PET-OMAD-S (machine-learned potential) run on Pt3Al (space group I4/mcm) finished: C44 = 106.0 GPa, max. Γ phonon freq. (computed cell) = 257.8 cm⁻¹, ν (Hill average) = 0.333, longitudinal sound velocity v_l (polycrystalline) = 4.446 km s⁻¹, shear sound speed (polycrystalline) = 2.226 km s⁻¹, θ_D^el = 304.7 K
PET-OMAD-S (machine-learned potential) run on Al3PAs2 (space group I-4m2) finished: C44 = 49.10 GPa, ν (Hill average) = 0.279, empirical-model Hv = 5.656 GPa, longitudinal sound velocity v_l (polycrystalline) = 6.093 km s⁻¹, shear sound speed (polycrystalline) = 3.376 km s⁻¹, θ_D^el = 399.3 K
DFT (PBEsol) run on rock-salt zirconium nitride finished: C44 = 121.0 GPa, ν (Hill average) = 0.253, longitudinal sound velocity v_l (polycrystalline) = 8.078 km s⁻¹, shear sound speed (polycrystalline) = 4.644 km s⁻¹, θ_D^el = 674.3 K; vs lab value: C44 = 138 GPa (rock salt), Poisson's ratio = 0.26, Debye temperature = 515 K (calorimetric, heat capacity)
PET-OMAD-S (machine-learned potential) run on hexagonal vanadium diboride, 15 GPa finished: C44 = 269.9 GPa, ν (Hill average) = 0.179, longitudinal sound velocity v_l (polycrystalline) = 10.92 km s⁻¹, shear sound speed (polycrystalline) = 6.830 km s⁻¹, θ_D^el = 1156 K; vs lab value: VB2 (P6/mmm) at ambient pressure: Debye temperature = 810 K (calorimetric, low temperature, acoustic modes only convention, low-temperature heat capacity)
PET-OMat-S (machine-learned potential) run on NbMo5Pt2 intermetallic (space group P-4m2) finished: C44 = 52.14 GPa, ν (Hill average) = 0.357, longitudinal sound velocity v_l (polycrystalline) = 5.211 km s⁻¹, shear sound speed (polycrystalline) = 2.454 km s⁻¹, θ_D^el = 326.4 K
DFT (PBEsol) run on zinc oxide (space group F-43m), 10 GPa finished: C44 = 51.80 GPa, ν (Hill average) = 0.427, longitudinal sound velocity v_l (polycrystalline) = 6.140 km s⁻¹, shear sound speed (polycrystalline) = 2.197 km s⁻¹, θ_D^el = 333.1 K; vs lab value: ZnO (P63mc) at ambient pressure: Poisson's ratio = 0.351 (ceramic, 298 K, 0.5% porosity), longitudinal speed of sound = 6.37 km/s (303 K), transverse speed of sound = 3 km/s; ZnO (wurtzite, P63mc) at ambient pressure: Debye temperature = 416 K (calorimetric, low-temperature limit)
SevenNet-0 (machine-learned potential) run on calcium zinc oxide CaZn2O3 (space group I4/mmm) finished: C44 = 48.41 GPa, ν (Hill average) = 0.329, longitudinal sound velocity v_l (polycrystalline) = 6.208 km s⁻¹, shear sound speed (polycrystalline) = 3.133 km s⁻¹, θ_D^el = 463.0 K
DFT (PBEsol) run on cubic boron arsenide finished: C44 = 150.0 GPa, ν (Hill average) = 0.146, empirical-model Hv = 19.49 GPa, longitudinal sound velocity v_l (polycrystalline) = 7.700 km s⁻¹, shear sound speed (polycrystalline) = 4.957 km s⁻¹, θ_D^el = 679.6 K; vs lab value: C44 = 149 GPa (zinc blende, single crystal, 300 K, picosecond ultrasonics with literature bulk modulus), Poisson's ratio = 0.22 (cubic), microindentation hardness = 19 GPa, Debye temperature = 800 K (zincblende)